Simulation summary

Measurements on ZnSiO3 (ilmenite, R-3) find a density of 5.253 g/cm³ (X-ray density, powder X-ray diffraction). At the HSE level, zinc metasilicate (Amm2, No. 38) shows a volumetric mass density of 3.586 g cm⁻³, an average nearest-neighbor distance ⟨d_NN⟩ of 1.698 Å, a cell parameter a of 2.885 Å, a lattice parameter b of 5.432 Å, a length of lattice vector c of 8.360 Å and a mean distance d_avg of the 4 nearest atoms from the Si site of 1.649 Å.
According to PET-MAD-S 1.6+D3(BJ) (machine-learned potential), ordered Cd0.8Hg0.2Te (R3m, No. 160) has a bulk modulus B of 40 GPa.
At the GGA-PBEsol level, intermetallic Ta3WCo2 (Fmm2, No. 42) (remark: without LO-TO splitting) shows a top zone-centre optical mode of 354 cm⁻¹.
According to r²SCAN, calcium scandium oxide (Ca4Sc6O13) (I-43m, No. 217) has a formation energy per atom of -3.39 eV/atom.
At the r2SCAN-L level, silver scandium sulfide (AgScS2) (P3m1, No. 156) shows a mean atomic volume of 20.9 Å^3/atom.
At the GGA-PBEsol level, BeHg2Zn2Se5 (I-4m2) (-1.2% uniaxial strain along [100]) shows a mean atomic volume of 23.4 Å^3/atom.
According to r²SCAN, WSi3C4 (Amm2) has a N(E) within ~0.2 eV of E_F of 0.268 states/eV per atom.
In experiments on Be3N2 (Ia-3), the volume is 6.75 Å³/atom (diffraction). At the GGA-PBEsol level, beta-triberyllium dinitride shows a mean atomic volume of 6.8 Å^3/atom.
At the SOGGA11 level, In3Al4Sb7 (R3m) shows a formation energy per atom of -0.08 eV/atom.
At the TM level, 2H-YCuO2 (P63/mmc, No. 194) (biaxially strained by -0.5% in the (0001) plane) shows an E_strain of 0.632 meV/atom and a mean in-plane stress σ_∥ (positive = tensile) of -0.955 GPa.
According to r²SCAN, magnesium titanium nitride (MgTiN2) (R-3m, No. 166) (biaxially strained by +2% in the (0001) plane) has a calculated E_g^dir of 1.698 eV.
At the PET-OMAD-S (machine-learned potential) level, LaPdZnSi2 (I-4m2) shows a mean atomic volume of 17.7 Å^3/atom.
According to PET-MAD-S 1.6 (machine-learned potential), In4Ga2P3Bi3 (Pmm2) (remark: without LO-TO splitting) has a top zone-centre optical mode of 314 cm⁻¹.
According to GGA-PBEsol, TaNb2Sb3 (Imm2) (at 6 GPa) (remark: without LO-TO splitting) has a top zone-centre optical mode of 264 cm⁻¹.
At the r2SCAN-L level, Ge3Se4O2 (P1, No. 1) shows a CBM effective mass of 0.40 m_e.
At the r²SCAN level, magnesium zinc telluride (MgZn2Te3) (P3m1, No. 156) shows a volumetric mass density of 4.928 g cm⁻³, an average nearest-neighbor distance ⟨d_NN⟩ of 2.669 Å, a cell parameter a of 4.394 Å, a length of lattice vector c of 10.84 Å and a mean distance d_avg of the 4 nearest atoms from the Te site of 2.698 Å.